Computed values

Crystal; Symmetry; Case; Functional; Volume [A^3/atom]; lab value
Ba3SiS5; I4/mcm; -; r2SCAN+D3(BJ); 26.5; Ba3SiS5 (Pnma): volume 27.44 Å³/atom (diffraction)
intermetallic Ru5Ni; P-6m2; pressurized to 20 GPa; PET-OMat-S (machine-learned potential); 12.6; -
magnesium sulfide (MgS); F-43m; -; WC; 23.0; MgS (Fm-3m): volume 17.61 Å³/atom (diffraction)
vanadium molybdenum phosphide (VMoP2); Imm2; -; PET-MAD-S 1.6 (machine-learned potential); 13.8; -
B1 InN; -; -; HSE06; 12.5; InN (P63mc): volume 15.39 Å³/atom (diffraction)
TaTiCN; Pmn21; -; MACE-MPA-0 (machine-learned potential); 10.3; -
intermetallic ZrTiZn10; C2/m; -; PET-OMAD-S (machine-learned potential); 14.8; -
intermetallic Sr2PtAl; R3m; -; WC; 32.2; -
intermetallic W2IrNi; P4/mmm; -; PBEsol; 13.9; -
cadmium zinc lead oxide (CdZnPbO4); Imma; -; r2SCAN+rVV10; 13.3; -
BaSr5SSe3Te2; Cm; -1.6% uniaxial strain parallel to [100]; r2SCAN+D4; 32.8; -
strontium calcium arsenide (Sr3Ca5As4); C2; -; BLYP; 31.0; -